DFT results

According to DFT (PBEsol), In2Ga2P3Bi [#8] has a lattice constant a of 13.86 Å, a lattice constant b of 4.090 Å, a lattice constant c of 7.231 Å and a β of the conventional cell of 99.98 °.
At the DFT (PBE) level, Al2PAs [#156] shows a calculated widest gap near the Fermi level of 1.698 eV and a calculated gap between filled and empty levels of 1.698 eV.
At the RPBE level, Sr2SnTiO6 [#225] shows an energy of formation of -2.46 eV/atom.
At the PBEsol+D3(BJ) level, the (11-20) surface plane of InGaZnO4 [#160] (film 8.3 angstroms in thickness) shows an ionization energy of 6.13 eV.
According to SevenNet-l3i5 (machine-learned potential), Ba2BiPbO6 [#12] has a volume of 16.9 Å³/atom.
According to DFT (PBE), Ga6Al12P3Si2As13 [#157] (middle pair) (remark: doubtful: the moment doesn't fit the electron count, so bands are partly filled on this k-mesh) has a net spin moment of the cell of 0.776 μB and a largest spin moment on one atom of 0.043 μB.
According to DFT (PBEsol), the (0 1 0) surface plane of InSn [#12] (film 10.1 angstroms in thickness) has a work function of 4.03 eV.
At the SevenNet-0+D3(BJ) (machine-learned potential) level, Ca4AsSbO [#107] shows an energy of formation of -1.77 eV/atom.
At the DFT (PBEsol) level, PtNiGeSi [#31] shows a volume of 14.1 Å³/atom.
At the DFT-LDA level, the (1 1 0) surface plane of CaBrCl [#10] (film 7.1 angstroms in thickness) shows an electron affinity of 2.51 eV.
According to DFT (PBE), the (100) surface of CsLiTeO4 [I-4] (12.1 Å film) has an electron affinity of 3.97 eV.
At the PET-OMat-S (machine-learned potential) level, TaNbRu2 [P2/m] shows a bulk modulus of 232 GPa.
According to PBE+D3, CdI2-type MgI2 [#164] has a calculated widest gap near the Fermi level of 3.518 eV and a calculated gap between filled and empty levels of 3.518 eV.
According to PET-OMat-S (machine-learned potential), CuSe2 [#58] has a volume of 19.9 Å³/atom. In experiments on it, the volume is 19.43 Å³/atom (diffraction).
At the PET-OMat-S+D3(BJ) (machine-learned potential) level, a sheet of Hf2N2ClBr [R3m] (1 layer) shows an energy of formation of -1.99 eV/atom.
At the HSE06@PBE level, the (0 0 1) surface plane of NaSbO2 [#15] (film 4.4 angstroms in thickness) shows an electron affinity of 2.02 eV.
At the DFT (PBE) level, the (0001) surface of hcp Au [P63/mmc] (12.2 Å film) shows a density of states within about 0.2 eV of the Fermi level of 0.316 states/eV per atom.
At the r2SCAN meta-GGA level, the (010) surface of Y2Re2AlSb [Amm2] (6.3 Å film) shows a density of states within about 0.2 eV of the Fermi level of 0.646 states/eV per atom.
According to DFT (PBE), the (11-20) surface plane of TiTaCN [#160] (film 4.6 angstroms in thickness) (remark: doubtful) has a density of states within about 0.2 eV of the Fermi level of 0.462 states/eV per atom.
According to DFT (PBE), a (001) surface slab of Pd (≈10 Å thick, Pd → Co substitution at the outermost Pd sites) has a work function of 4.00 eV.
According to DFT-LDA, the (0001) surface plane of Ti [#191] (film 14.9 angstroms in thickness) (remark: doubtful: it includes the strain energy of another functional's geometry) has a surface energy of 2.17 J/m2. As measured, Ti (phase not stated) has a mean surface energy of 1.7 J/m² (high temperature, printed temperature unit doubtful).
At the TPSS level, Cr replacing Fe in LiFeP [#129] (x_Cr = 25%) shows a density of states within about 0.4 eV of the Fermi level of 0.598 states/eV per atom, a spin polarisation near the Fermi level of -26.95 %, a net spin moment of the cell of 2.303 μB and a largest spin moment on one atom of 0.798 μB.
According to r2SCAN meta-GGA, half-Heusler TiPtGe [F-43m] has a birefringence (extraordinary less ordinary index) of 0.000.
According to r2SCAN meta-GGA, NbTaS3Se [Pm] (remark: doubtful) has a density of states within about 0.4 eV of the Fermi level of 0.614 states/eV per atom.